First-principles data

mTASK run on CaRbCsH₄ in I4mm finished: calculated smallest direct gap = 6.878 eV
DD-PBE0 run on Cu2CdSiSe4 in Pmn21, +2% uniaxial strain along [100] finished: calculated smallest direct gap = 1.263 eV
HSE06 run on AlBN2 in R3m, at 6 GPa finished: calculated smallest direct gap = 5.479 eV
r²SCAN0 run on HgSc2Se2Te2 in C2, +3% biaxial strain in the (001) plane finished: calculated smallest direct gap = 2.919 eV
WC run on Zn₂CdMgS₄ in I-42m, +1.5% uniaxial deformation along [110], cell otherwise fixed finished: calculated smallest direct gap = 1.821 eV
HSE06 run on AlTlSrTeSe₃ in Aem2 finished: calculated smallest direct gap = 1.081 eV
rVV10 run on Tl2Ga2Se3Te in R3m (remark: doubtful: the gap is so narrow that the bands may be crossed or inverted) finished: calculated smallest direct gap = 0.222 eV
rev-vdW-DF2 run on Bi₂S₂Se in R-3m finished: calculated smallest direct gap = 0.479 eV
HISS run on ZnMg₄S₂Se₃ in Imm2, under biaxial strain of +1.5% in the (001) plane finished: calculated smallest direct gap = 4.064 eV
HSE06 run on SnRhV in F-43m finished: calculated smallest direct gap = 1.685 eV
HSE06 run on Tl₃SbSe₃ in R3m, at the lattice parameters of Tl₃AsSe₃ finished: calculated smallest direct gap = 1.044 eV
GW (G₀W₀@r²SCAN) run on Zn₄PbTe₅ in Imm2 finished: calculated smallest direct gap = 2.137 eV
HISS+SOC run on Cd₂CaCs₂S₄ in C2/m, +2.4% uniaxial deformation along [100], cell otherwise fixed finished: calculated smallest direct gap = 3.432 eV
B1WC run on B8 MgTe finished: calculated smallest direct gap = 2.765 eV; vs measured: MgTe (F-43m): band gap 3.6 eV
HSE06 run on ZnTiIrGa in F-43m, on the lattice of MgTiIrGa finished: calculated smallest direct gap = 1.071 eV
HSE06 run on wurtzite-derived MgGeN₂ finished: calculated smallest direct gap = 4.173 eV; vs measured: MgGeN2 (Pna21): band gap 4.28 eV (film, optical transmittance)